Computed values

LaYAu₄Tl₂ in R3̄m was studied in r2SCAN, where its average volume per atom equals 23.0 Å³ per atom.
Within r2SCAN, ZnMoTeO₆ in P2₁2₁2 is found to have a calculated VBM–CBM gap of 3.34 eV.
Within HSE06, Zr(SO₄)₂ (zirconium sulfate) in P3̄m1 is found to have a calculated minimum direct energy gap of 5.57 eV.
Within HSE06, Ca₃In₂N₄ in Pnnm is found to have a calculated minimum direct energy gap of 1.66 eV and a volumetric mass density of 4.88 g/cc.
Within r2SCAN, D019 MgCd3 in P63/mmc is found to have an average volume per atom of 20.9 Å³ per atom. As measured, it has a volume of 21.22 Å³/atom (diffraction).
Within G0W0@r²SCAN (with r²SCAN's spin-orbit coupling added), Rb₂SnBi₂ in Ibam is found to have a calculated smallest direct gap from G0W0 with spin-orbit coupling of 0.66 eV and a calculated minimum direct gap minus fundamental gap from G0W0 with spin-orbit coupling of 0.00 eV.
Within r²SCAN+rVV10, KAsS₂ in Cc is found to have an average volume per atom of 30.7 Å³ per atom.
Within r2SCAN, Sc2Au in Pnma is found to have a volumetric mass density of 7.47 g/cc, an energy relative to competing phases of -91 meV per atom, an E_coh per atom of 4.54 eV per atom and a Fermi-level density of states of 0.57 per eV per atom.
PdPtAuH in I4mm was studied in r²SCAN+rVV10, where its volumetric mass density equals 16.62 g/cc, its energy relative to competing phases equals 54 meV per atom, its E_coh per atom equals 4.20 eV per atom and its Fermi-level density of states equals 0.32 per eV per atom.
Within r²SCAN+rVV10, WO₂I₂ (tungsten dioxydiiodide) in Imm2 is found to have an average volume per atom of 24.5 Å³ per atom.
Within r2SCAN, LiAsP₂O₇ in P2₁/c is found to have a volumetric mass density of 2.55 g/cc, an energy relative to competing phases of 57 meV per atom and an E_coh per atom of 4.91 eV per atom.
PbSnI₄ in Pmm2 was studied in HSE06+D3, where its heat of formation equals -0.56 eV per atom.
K₆AsOBr in F4̄3m was studied in vdW-DF-cx, where its average volume per atom equals 31.7 Å³ per atom.
Within r2SCAN, orthorhombic CaCl2 in Pnnm is found to have a net magnetization of 0.00 μB/atom.
SrPtS in Pnma was studied in r²SCAN+rVV10, where its volumetric mass density equals 7.52 g/cc, its energy relative to competing phases equals 308 meV per atom and its E_coh per atom equals 5.07 eV per atom.
Within r2SCAN, Ba2ZnAs2 in Ibam is found to have a net magnetization of 0.00 μB/atom.